DFT results

## monoclinic K2V2OF10 in #13
PBE+U results
volume: 16.7 Å³/atom

## 3R-tungsten disulfide
PET-OMAD-S+D3(BJ) (machine-learned potential) results
volume: 16.5 Å³/atom
expt.: volume = 17.74 Å³/atom (diffraction)